formula & space group & case & functional & remark & result & experimental value \\
\hline
η-Sn$_{4}$Au & Ccce & +0.8% biaxial strain in the (001) plane & DFT (PBEsol) & - & volume 25 Å³/atom & unstrained Sn4Au (Aea2): volume 24.84 Å³/atom (diffraction) \\
AlSc$_{3}$O & P6$_{3}$/mmc & - & DFT (PBEsol) & without LO-TO splitting & highest zone-center phonon frequency 592 cm-1 & - \\